- AgSbSe2 (space group P4/mmm), +0.75% uniaxial strain along [110]: r2SCAN volume 23.6 Å³/atom
- Hf$_{2}$N$_{2}$S (space group P6$_{3}$/mmc): PBE shear modulus (Hill average) 72.05 GPa, Young's modulus (Hill average) 189.4 GPa, elastic constant C11 281.8 GPa, elastic constant C12 159.8 GPa, elastic constant C13 99.23 GPa
- Fe$_{2}$As (diiron arsenide) (space group P4/nmm): PET-OMat-S (machine-learned potential) energy of formation -0.07 eV/atom
- rutile SnO2 (space group P42/mnm), +1.5% uniaxial strain along [100], other dimensions held: PBE (remark: without LO-TO splitting) top optical phonon 668 cm-1; vs experiment: unstrained SnO2 (rutile, P42/mnm): highest zone-centre phonon = 777 cm⁻¹ (single crystal, B2g mode)
- ordered PbS$_{0.5}$Se$_{0.5}$ (space group R$\bar{3}$m), under an applied pressure of 3 GPa: PBE lowest optical phonon at the zone centre (negative if imaginary) 59.91 cm⁻¹
- Ga4TeSe3 (space group P3m1), -2.4% uniaxial strain along [11-20]: PBE+D3(BJ) lattice constant a 3.850 Å, lattice constant c 16.19 Å, density 5.218 g/cm³, mean distance to the nearest neighbour 2.484 Å, shortest distance from Ga to its first shell of neighbours 2.443 Å, longest distance from Ga to its first shell of neighbours 2.618 Å
- BiVS$_{4}$ (space group P2/m): PBE+D3(BJ) net moment 0.02 μB/atom
- Sr$_{2}$TiSnO$_{6}$ (space group Fm$\bar{3}$m): PBEsol volume 12.7 Å³/atom
- Nb$_{2}$CoCu (space group Pm): PBEsol volume 14.0 Å³/atom
- ordered W$_{0.5}$Mo$_{0.5}$N (space group Cc), +1.5% equibiaxial strain in (010), other strain components zero: MACE-MPA-0 (machine-learned potential) (remark: doubtful) energy relative to the unstrained cell 14.23 meV/atom, mean in-plane stress, positive in tension 14.58 GPa
- BiRuO3 (space group R3c), -1.2% biaxial strain in the (0001) plane: PBE strain normal to the (0001) plane 2.180 %
- PbTi2HfO6 (space group R32): PBE energy of formation -2.50 eV/atom
- Na$_{2}$AgInP$_{2}$ (space group P$\bar{4}$m2): PBE (remark: doubtful) elastic constant C44 13.80 GPa, Poisson's ratio (Hill average) 0.346, longitudinal speed of sound in a polycrystal 3.808 km/s, transverse speed of sound in a polycrystal 1.847 km/s, elastic Debye temperature 221.1 K
- Nb$_{4}$C$_{3}$N (space group Pmm2): rev-vdW-DF2 density of states within about 0.4 eV of the Fermi level 0.654 states/eV per atom
- ordered Cd$_{0.25}$Zn$_{0.75}$S$_{0.875}$Se$_{0.125}$ (space group P3m1): HSE06@PBE calculated smallest direct gap 2.372 eV
- BaNi$_{2}$GeAs (space group C2/m), C2/m-ordered, unlike-pair fraction 56%: PET-OMat-S (machine-learned potential) volume 20.4 Å³/atom
- YGaN$_{2}$ (space group I4$_{1}$/amd): LAK hole mass (harmonic mean over directions) 0.594 m_e
- SiO2 (space group P6222), -3% biaxial strain in the (11-20) plane: PBE+D3(BJ) energy relative to the unstrained cell 13.89 meV/atom, mean in-plane stress, positive in tension -5.374 GPa
- Ba$_{2}$FeNbO$_{6}$ (BFN) (space group P4/mmm), (001)-plane biaxial strain: +3%: PBEsol (remark: not the ground state) density of states within about 0.2 eV of the Fermi level 0.276 states/eV per atom, spin polarisation near the Fermi level -30.78 %, largest spin moment on one atom 3.400 μB, energy relative to the unstrained cell 19.19 meV/atom, mean in-plane stress, positive in tension 7.829 GPa
- HfZrSnS6 (space group P3m1), +1% biaxial strain in the (0001) plane: PBE+D3(BJ) strain normal to the (0001) plane -0.518 %
- ordered PbZr$_{0.5}$Ti$_{0.5}$O$_{3}$ (space group Pmm2): LDA (remark: doubtful) hole mass (harmonic mean over directions) 0.488 m_e
- NiAs-type MnN (space group P63/mmc): PBE (remark: not the ground state) density of states within about 0.2 eV of the Fermi level 0.757 states/eV per atom, mean Fermi velocity 2.409 10⁵ m/s, spin polarisation near the Fermi level -16.56 %, largest spin moment on one atom 2.103 μB; vs experiment: MnN (theta-MnN, tetragonally distorted NaCl type, I4/mmm): ordered moment = 3.3 μB (for Mn, 300 K, neutron powder diffraction)
- ordered Ta$_{0.5}$Nb$_{0.5}$N (space group Pmm2): PBE energy of formation -1.15 eV/atom
- ordered In$_{0.875}$Al$_{0.125}$N (space group Pm), (001)-plane biaxial strain: +0.5%: LDA (remark: doubtful: the gap is so narrow that the bands may be crossed or inverted) calculated smallest direct gap 0.041 eV
- Ga$_{2}$SbF (space group P$\bar{6}$m2): r2SCAN+rVV10 density of states within about 0.2 eV of the Fermi level 0.192 states/eV per atom
- Ag$_{2}$NiSn (space group Pmm2): r2SCAN density of states within about 0.2 eV of the Fermi level 0.452 states/eV per atom
- ordered Mg$_{0.5}$Cd$_{0.5}$Al$_{2}$O$_{4}$ (space group F$\bar{4}$3m): MACE-MPA-0 (machine-learned potential) (remark: without LO-TO splitting) top optical phonon 791 cm-1
- vacancy-ordered double perovskite cesium hexachlorotungstate(IV): PET-OMAD-S (machine-learned potential) volume 28.8 Å³/atom; vs experiment: volume = 29.87 Å³/atom (293 K, diffraction)
- GaAl5As6 (space group Pmm2): LDA calculated smallest direct gap 1.337 eV
- VCuBr$_{2}$F (space group P2/m), under an applied pressure of 2.5 GPa: r2SCAN lattice constant a 3.982 Å, lattice constant b 3.580 Å, lattice constant c 7.044 Å, density 5.007 g/cm³, mean distance to the nearest neighbour 2.312 Å, shortest distance from Cu to its first shell of neighbours 2.525 Å
- Sc$_{2}$CuGa$_{8}$ (space group P4/mmm): PET-OMat-S (machine-learned potential) volume 17.4 Å³/atom
- KLaZr$_{2}$O$_{6}$ (space group I$\bar{4}$2m): PBEsol+D3(BJ) volume 13.4 Å³/atom